Simulation summary

## monoclinic MnRu₃As₈ (P2/m)
r2SCAN meta-GGA results
G: 98 GPa
elastic modulus: 238 GPa

## trigonal Pb₂BiO₆ (P-3)
r2SCAN meta-GGA results
G: 42 GPa
elastic modulus: 110 GPa

## orthorhombic Fe₂RuO₆ (Pbcn)
r2SCAN+U results
calculated band gap: 0.00 eV

## CrFeAl10 (P312)
r2SCAN meta-GGA results
crystal density: 3.55 g/cm3
energy above the convex hull of competing phases: 82 meV/atom
E_coh per atom: 3.74 eV/atom
density of states at the Fermi energy: 0.33 per eV per atom

## trigonal LiCaAlF₆ (P-31c)
HSE06 hybrid DFT results
calculated band gap: 10.31 eV
experimental value: optical gap 11.07 eV (VUV absorption edge at 112 nm)

## orthorhombic CuAlW₂N₄ (010) (Pnnm)
r2SCAN meta-GGA results
surface energy σ: 1.86 J/m^2

## tetragonal LaAu₂O (P4/nmm)
r2SCAN meta-GGA results
remark: the magnetic order is undecided
largest local moment: 0.06 μ_B
saturation magnetization: 0.05 T
magnitude of the spin polarisation of the Fermi-level density of states: 15 %

## cubic Nb₆VGe (110) (Pm-3)
r2SCAN meta-GGA results
surface energy σ: 2.40 J/m^2

## BaSi(PO4)2 (C2/m)
derived from diffusion Monte Carlo on cohesion (with LDA's fixed nodes) and from the RPA on formation and cohesion (on r2SCAN's orbitals) results
amount by which the random phase approximation underestimates the cohesive energy: 0.30 eV/atom

## Pd5Te (C2/m)
anisotropic Eliashberg theory in r2SCAN results
Tc (anisotropic Eliashberg, r2SCAN): 0.0 K
experimental value: Pd5Te (phase not stated): superconducting temperature 0.4 K

## triclinic Cu₂RuO₅ (P-1)
r2SCAN meta-GGA results
heat of formation: -0.81 eV/atom

## monoclinic TaVSbTe₆ (P2₁/m)
r2SCAN+rVV10 results
heat of formation: -0.25 eV/atom